Simulation summary

## Zr2WTi2C5 in R3m
OFR2 results
N(E) within ~0.2 eV of EF: 0.247 states/eV per atom

## NiLiAs in F-43m
PET-OMat-S (machine-learned potential) results
remark: without LO-TO splitting
ω_max(Γ): 383 1/cm

## FeCo3Si2 in C2/m, at 2.5 GPa
r2SCAN results
N(E) within ~0.2 eV of EF: 0.500 states/eV per atom
spin polarisation in the vicinity of the Fermi level: -35.58 %
highest spin magnetic moment among all atomic sites: 2.884 Bohr magnetons

## Cu6Fe2GeS8 in P-4m2
PBEsol results
remark: not the ground state
enthalpy of formation: -0.35 eV/atom

## MgPbP2 in I-42d
r²SCANh results
strong-absorption edge at α = 10 × 10⁴ cm⁻¹: 1.973 eV
optical reflectance for 589 nm light: 40.61 %
index of refraction at 589 nm: 4.336
extinction coefficient κ (λ = 589 nm): 0.854
index of refraction at 193 nm: 1.684
extinction coefficient κ (λ = 193 nm): 2.434

## PbHfO3 in Ima2, +1.5% shear strain between [001] and [010]
LDA results
computed E_gap: 1.74 eV
experiment: unstrained PbHfO3 (perovskite, Pbam): band gap 3.4 eV (optical measurement)

## Na2GeMoN4 in I-4
PBEsol results
mh* (harmonic average over directions): 1.896 m_0
Hill-averaged shear modulus GH: 39.87 GPa
Young's modulus (Voigt–Reuss–Hill average): 101.9 GPa
elastic tensor component C11: 137.1 GPa
elastic tensor component C12: 35.69 GPa

## Fe7Ir in I4/mmm
PBEsol results
magnetic moment: 2.17 μ_B/atom